At the SG4 level, SrCaB4C4 (I422) shows a CBM effective mass of 0.68 m_e. At the GGA-PBEsol level, Li2O (Fm-3m) (+1.5% uniaxial strain along [111]) shows a cell parameter a of 4.599 angstrom, a mass density of 2.040 g cm⁻³, a mean NN distance of 1.984 angstrom, a minimum distance from O to its nearest neighbors of 1.984 angstrom, a d_max from O to its first coordination shell of 2.015 angstrom and a mean lateral strain ε_lat of -0.307 %. Measurements on unstrained Li2O (CaF2 type, Fm-3m) find a density of 2.013 g/cm³. Measurements on unstrained Li2O (Fm-3m) find a = 4.623 Å (diffraction). At the HSE06 hybrid DFT level, Ge5Si (I-4m2) (-0.8% biaxial strain in the (001) plane) shows a cell parameter a of 3.947 angstrom, a lattice parameter c of 16.98 angstrom, a mass density of 4.911 g cm⁻³, a mean NN distance of 2.422 angstrom, a minimum distance from Ge to its nearest neighbors of 2.404 angstrom and a d_max from Ge to its first coordination shell of 2.443 angstrom. At the r2SCAN meta-GGA level, LaAl2LuO6 (P3m1) (remark: without LO-TO splitting) shows a maximum zone-center phonon frequency (no LO-TO splitting) of 871 cm-1. At the vdW-DF-cx level, MoNb3S8 (R3m) (-3% biaxial strain in the (0001) plane) shows a theoretical band gap Eg of 0.00 eV. At the r2SCAN+rVV10 level, AsGaSeSi (P3m1) shows a volume per atom of 23.9 Å³/atom. According to PET-OMat-S (machine-learned potential), CoCu3 (R-3m) has a volume per atom of 11.5 Å³/atom. At the r2SCAN+D3(BJ)-ATM level, AlB4N5 (I-4m2) shows a volume per atom of 6.7 Å³/atom.